formula & symmetry & case & functional & remark & result & experiment \\
\hline
PtCo$_{2}$Fe & P2/m & under +1.12% shear between [010] and [100] & PBEsol & - & mean distance to the nearest neighbour 2.551 Å; shortest distance from Co to its first shell of neighbours 2.551 Å; longest distance from Co to its first shell of neighbours 2.611 Å & - \\
lithium tantalate (LiTaO$_{3}$) & Cmcm & - & PBE+U & - & theoretical smallest direct gap 3.791 eV & LiTaO3 (R3c): smallest direct gap 4.9 eV (298 K) \\
D023 InPd$_{3}$ & - & - & r2SCAN & - & volume 16 Å³ per atom & - \\
Ba2TiSnO6 & P4mm & - & PBE & doubtful & hole mass (harmonic mean over directions) 1.135 m_e & - \\
tantala (Ta$_{2}$O$_{5}$) & Pmm2 & under +1.5% shear between [001] and [100] & HSE06@PBE & - & theoretical smallest direct gap 4.470 eV & unstrained Ta2O5 (Amm2): band gap 4.0 eV (powder, diffuse reflectance) \\
cesium sodium yttrium fluoride (Cs$_{2}$NaYF$_{6}$) & Fm$\bar{3}$m & - & PBE0@PBE & - & theoretical band gap 10.6 eV & - \\
MgCd4S5 & R3m & - & PBE & - & mean electron mass 0.15 electron masses & - \\
NiFe$_{3}$O$_{4}$ & Pmmm & ε$_{biax}$ = +2% in the (001) plane, all other strains zero & PBEsol & doubtful & net moment 1.6 μB per atom & - \\
Sn$_{2}$CSiO$_{8}$ & C2 & - & MACE-MPA-0+D3(BJ) (machine-learned potential) & doubtful: it relaxed to a cell whose proportions differ from the given one's by over 8% & energy of formation -1.8 eV per atom & - \\
VMo3P4 & Pmm2 & +1% uniaxial strain along [001] & PBE & - & lattice constant a 3.210 Å; lattice constant b 6.359 Å; lattice constant c 5.632 Å; density 6.684 g/cm³; mean distance to the nearest neighbour 2.436 Å; shortest distance from P to its first shell of neighbours 2.421 Å & - \\
α-PbO2-type stannic oxide & Pbcn & - & PBE & - & energy of formation -1.6 eV per atom & SnO2 (rutile, P42/mnm): formation enthalpy -138.8 kcal/mol \\
Sb$_{2}$SeTe$_{2}$ & - & atomically thin sheet, isotropic in-plane strain of +2.25% & PBE & - & theoretical band gap 0.7 eV & - \\
SbVC$_{2}$ & - & atomically thin sheet & PBEsol & - & theoretical band gap 0.6 eV & - \\
AlTaF$_{5}$ & Immm & +1.5% equibiaxial strain in (001) & PBE+D3(BJ) & - & volume 14 Å³ per atom & - \\
B2NP & R3m & +2.4% uniaxial strain along [0001] & PBEsol & - & lattice constant a 2.883 Å; lattice constant c 14.76 Å; density 3.123 g/cm³; mean distance to the nearest neighbour 1.696 Å; shortest distance from B to its first shell of neighbours 1.598 Å; longest distance from B to its first shell of neighbours 2.009 Å & - \\
NiCoB$_{2}$ & Amm2 & +1.5% equibiaxial strain in (001) & PBEsol & doubtful & mean in-plane stress, positive in tension 7.127 GPa & - \\
wurtzite cadmium sulphide & P6$_{3}$mc & - & MACE-MPA-0+D3(BJ) (machine-learned potential) & without LO-TO splitting & top optical phonon 289 cm⁻¹ & CdS (F-43m): highest zone-centre phonon 246 cm⁻¹ (film, 4.1 nm, 100 K, in situ resonant Raman) \\
Al2 Bi1 Se4 & P4/nnc & with the lattice vectors of Ga2BiSe4 & LDA & - & mean electron mass 0.41 electron masses & - \\
Sn$_{4}$CoLi & I4/mcm & - & PBE & - & volume 21 Å³ per atom & - \\
PtSnSe$_{4}$ & P$\bar{3}$m1 & -1.5% equibiaxial strain in (0001) & rVV10 & - & strain normal to the (0001) plane 2.490 % & - \\
MgGaInO$_{4}$ & R3m & +3% equibiaxial strain in (0001) & PBEsol & - & static permittivity 10 & - \\
ScGaAl2N4 & P-42m & - & PBE & - & volume 12 Å³ per atom & - \\
Al$_{5}$Ga$_{2}$As$_{7}$ & C2 & C2 atomic arrangement with 43% mixed pairs & BLYP & doubtful: it includes the strain energy of another functional's geometry & energy relative to the C2 order with 48% unlike pairs -0.214 meV/atom & - \\
Zn3STe2 & C222 & +2.4% biaxial strain in the (001) plane, other dimensions held & PBEsol & - & mean distance to the nearest neighbour 2.489 Å; shortest distance from Zn to its first shell of neighbours 2.413 Å; longest distance from Zn to its first shell of neighbours 2.657 Å & - \\